Calculated properties

r2SCAN meta-GGA predicts that ordered Sn0.5Si0.5O2 (space group C2) (+3% isotropic strain within the (100) plane) has a theoretical Eg^dir of 3.374 eV. SCAN gives Cu2InAlO4 (space group P2/m) a theoretical Eg^dir of 1.482 eV. DFT-LDA gives r-BN (space group R3m) a theoretical Eg^dir of 4.593 eV. In experiments on BN (hexagonal (h-BN), P63/mmc), the smallest direct gap is 6.4 eV (film, 300 K, photocurrent spectroscopy). GW (G0W0 from PBEsol) predicts that SnCdO2 (space group Cm) has a theoretical Eg^dir of 2.242 eV.